Formula  Space group  Case  experiment  Method  Remark  Calculated band gap [eV]
Nb₃W₄Mo₄  -  (100)-oriented film, thickness: approx. 14 Å, indexing: ordered cell  -  HISS  -  0.00
CaAu₂Zn₅(010)  Immm, orthorhombic  11.1 Å thick film  -  HSE06  -  0.00
Ti2NAs  R3m  (11-20) surface, 4.7 Å film  -  HSE06  -  0.20
YbZnSn  P63mc  (10-10) surface, 8.0 Å film  bulk YbZnSn (P63mc): band gap = 0 eV (metallic, no gap)  HSE06  -  0.00
KRhSe₂(112̄0)  R3m, rhombohedral  3.8 Å thick film  -  mBEEF  -  0.00
LaPdSi(112̄0)  P6₃/mmc, hexagonal  8.4 Å thick film  -  HSE12s  -  0.00
Ti8Nb  I4/mmm  (001) surface, 8.0 Å film  -  HSE06  -  0.00
TiMnCoGe  F4̄3m, cubic  -  -  HSE03  -  1.00
Mn2ZnC  -  (11-20) film, about 8 Å thick (on the ordered crystal's own axes), with Cu for the outermost Mn  -  HSE06  -  0.00
ZnHgGe2P3As  P1  -  -  HSE06  -  1.36
Fe7Co2  P-3m1  -  -  LDA  -  0.00
YCo₂AlC  Cmcm, orthorhombic  -  -  HSE12s  -  0.00
CaLaS₂(110)  P4/mmm, tetragonal  8.6 Å thick film  -  HISS+SOC  -  0.00
CsPo  P6₃/mmc, hexagonal  -  -  HSE06  -  0.00
PuI3  Cmcm  sheet, 2 layers  -  HSE06+D3(BJ)  doubtful  2.02
BeNa2SnSe4  I-42m  -  -  N12-SX  -  1.35
PtNiGe₂(010)  P2₁/m, monoclinic  7.2 Å thick film  -  HSE06  -  0.00
ordered Cd₀.₇₅Zn₀.₂₅S  Cm, monoclinic  -  -  HSE06  -  2.32
RhPt₂CuNi₄  I4/mmm, tetragonal  -  -  HSE06  -  0.00
Pd₂AuSi₄(112̄0)  R3̄m, rhombohedral  9.7 Å thick film  -  r2SCAN  -  0.00
Ba2SeTe  R-3m  (11-20) surface, 19.0 Å film  -  HSEsol  -  2.15
Sn2GeSiO8  Imm2  (010) surface, 9.7 Å film  -  HSE06  -  2.78
Cs₂IrClBr₅(100)  I4mm, tetragonal  3.7 Å thick film  -  HSE06  -  1.25
Nb2W8Mo  C2/m  (001) surface, 13.7 Å film  -  r2SCAN  -  0.00